First-principles data

At the DFT-r2SCAN level, Co4Fe3Hf [Im-3m] shows an atomic volume of 12 Å^3/atom.
At the DFT-HSE06 level, BiO4Ru [C2/c] shows a calculated smallest valence-to-conduction band separation at the same k-point of 1.53 eV, a crystal density of 8.30 g/cm^3 and an E_hull (compound itself excluded from the hull) of 7 meV per atom.
According to r²SCAN+rVV10, MgO5Zr2 [P21/c] has a net magnetization of 0.0 μB per atom.
According to DFT-r2SCAN, manganese dioxide [Pbcn] has an atomic volume of 9 Å^3/atom. Experiment gives MnO2 (P42/mnm) a volume of 9.25 Å³/atom (diffraction).
According to r²SCAN+rVV10, (ClO2F)2·HF [P1] has a net magnetization of 0.0 μB per atom.
According to r²SCAN+rVV10, O5SnW [P1] has a net magnetization of 0.0 μB per atom.
At the DFT-HSE06 level, TcTe2O6 [P-421m] shows a calculated smallest valence-to-conduction band separation at the same k-point of 2.58 eV.
According to DFT-HSE06, Mg3MoN4 [P1] has a calculated smallest valence-to-conduction band separation at the same k-point of 2.47 eV.
At the DFT-r2SCAN level, BaLa5Ir3 [Pbca] shows a crystal density of 8.12 g/cm^3, an E_hull (compound itself excluded from the hull) of 2 meV per atom, an energy of cohesion of 5.43 eV/atom and a DOS at the Fermi level of 0.89 per eV per atom.
At the DFT-r2SCAN level, strontium carbide [P2/c] shows a rigidity modulus of 23 GPa and an E-modulus of 61 GPa.
At the r²SCAN+rVV10 level, the (100) surface of C2SO4F4 [P21/c] shows a γ_surf of 0.1 J m⁻².
At the HSE06+D3 level, C28H26O4N8S14 [P-1] shows an atomic volume of 13 Å^3/atom.
At the DFT-r2SCAN level, SiZr6 [P21/m] shows a crystal density of 6.25 g/cm^3, an E_hull (compound itself excluded from the hull) of 63 meV per atom, an energy of cohesion of 5.84 eV/atom and a DOS at the Fermi level of 0.74 per eV per atom.
At the DFT-r2SCAN level, Ni3Pt2O7 [P-1] shows a formation energy from the elements of -0.8 eV/atom.
At the DFT-r2SCAN level, TiGa3Si2 [Cmc21] shows a net magnetization of 0.0 μB per atom.
According to DFT-r2SCAN, ErGe2Mn2 [I4/mmm] has a crystal density of 7.91 g/cm^3, an E_hull (compound itself excluded from the hull) of -39 meV per atom and a DOS at the Fermi level of 0.51 per eV per atom.
According to DFT-r2SCAN, gallium phosphate [P-43m] has a net magnetization of 0.0 μB per atom.
According to r²SCAN+U, MoNiO3 [P21/m] has a largest atomic magnetic moment of 1.66 Bohr magnetons, a magnetization of 0.43 T, a magnitude of the spin polarisation P at the Fermi energy of 100 % and a lowest energy among non-FM spin configurations, referenced to FM of -46 meV per magnetic atom.
According to DFT-r2SCAN, Y2MnNiSi2 [P21/m] has an atomic volume of 18 Å^3/atom.
According to DFT-HSE06, BaSrMgWO6 [F-43m] has a calculated energy band gap of 4.3 eV.
According to DFT-r2SCAN, Ba2NiRuTe6 [P-1] has a crystal density of 6.18 g/cm^3, an E_hull (compound itself excluded from the hull) of 73 meV per atom, an energy of cohesion of 3.83 eV/atom and a DOS at the Fermi level of 0.29 per eV per atom.
At the DFT-HSE06 level, GeH6N2S3Zn [R3] shows a calculated smallest valence-to-conduction band separation at the same k-point of 3.41 eV, a crystal density of 1.48 g/cm^3 and an E_hull (compound itself excluded from the hull) of 6 meV per atom.
According to HSE06 fit to orders, Monte Carlo, Li6Mn2ON2S [Pc] (transition: Néel) has a Néel temperature from HSE06 energy mapping of 771 K.
According to PBEsol+DMFT at 600 K with a fixed double counting, MnSi2 [Cmce] (double counting: fixed, bands: pbesol, kelvin: 600) has a spectral weight on magnetic ions normalised to the total at the poorer edge of the DMFT energy gap, assigned 0 if there is no gap or a broad band sets it of 0.00 % and a DMFT average long-lived local moment per Mn atom of 0.95 Bohr magnetons.